Calculated properties

Within DFT-PBEsol, ZrGa2Al3 [P-4m2] is found to have a lowest q = 0 optical phonon frequency ν$_{opt}$ (minus sign if imaginary) of 88.30 cm⁻¹.
Rb$_2$AuF$_5$ [P4/mmm, no. 123] was studied in DFT-PBEsol, where its mean atomic volume equals 20.6 Å³/atom.
InTe [R$\bar{3}$m, no. 166] was studied in r2SCAN+D3(BJ), where its theoretical band gap E$_g$ equals 0.63 eV. Experimentally, InTe (tetragonal TlSe-type, I4/mcm) has a band gap of 0.4 eV (77 K, scanning tunnelling spectroscopy).
Within SevenNet-0 (machine-learned potential), Ba$_3$La [P$\bar{6}$m2, no. 187] (constrained to the Ba$_3$Sr lattice) (remark: without LO-TO splitting) is found to have a top zone-centre optical mode of 62 cm⁻¹.
Within r2SCAN+rVV10, Sb2Te [P4/nmm] is found to have a DOS within ~0.2 eV of E$_F$ of 0.407 states/eV per atom.
Mo$_2$Sn$_3$Pb [Fmm2, no. 42] was studied in BEEF-vdW, where its formation energy per atom equals 0.17 eV per atom.
BaMgLi$_2$V$_2$O$_8$ [P$\bar{3}$, no. 147] was studied in DFT-PBEsol (remark: without LO-TO splitting), where its top zone-centre optical mode equals 875 cm⁻¹.
Within SevenNet-0 (machine-learned potential), La$_2$Pt$_2$Mg [Immm, no. 71] (remark: doubtful: it relaxed to a cell whose proportions differ from the given one's by over 8%) is found to have a bulk elastic modulus of 82 GPa.
B2 RhAl [Pm-3m] (+2% biaxial strain in the (111) plane) was studied in SCAN, where its DOS within ~0.2 eV of E$_F$ equals 0.258 states/eV per atom, its mean Fermi speed equals 5.714 10⁵ m/s, its E$_{strain}$ equals 13.61 meV/atom and its mean in-plane stress σ$_∥$ (positive = tensile) equals 8.250 GPa.
Sc$_3$Si$_2$ [P4/mbm, no. 127] was studied in HISS, where its theoretical band gap E$_g$ equals 0.00 eV.
Ti2Au [I4/mmm] was studied in EAM (force field) (remark: doubtful: it relaxed to a cell whose proportions differ from the given one's by over 8%), where its bulk elastic modulus equals 110 GPa.
Within DFT-HSE06, LiRhAl2 [Fm-3m] is found to have a theoretical band gap E$_g$ of 0.00 eV.
AgCu$_2$AsTe$_4$ [I$\bar{4}$2m, no. 121] (+1.6% isotropic strain within the (001) plane) was studied in DFT-r2SCAN, where its unit-cell edge length a equals 6.260 Å, its cell parameter along the c axis equals 11.55 Å, its D$_{calc}$ equals 6.017 g/cm^3, its mean nearest-neighbour (NN) spacing equals 2.605 Å, its shortest Te–neighbor distance in the first coordination shell equals 2.563 Å and its distance from Te to its farthest first-shell neighbor equals 2.791 Å.
Within DFT-r2SCAN, Zn$_3$PtGa$_4$ [P4/mmm, no. 123] is found to have a DOS within ~0.2 eV of E$_F$ of 0.348 states/eV per atom.
SrH2PbO2BrCl [Cm] was studied in DFT-PBEsol, where its mean atomic volume equals 18.1 Å³/atom.
SrCa$_3$TeS$_3$ [Amm2, no. 38] was studied in r2SCAN+D3(BJ)-ATM (remark: doubtful), where its m$_e$* equals 0.39 m₀.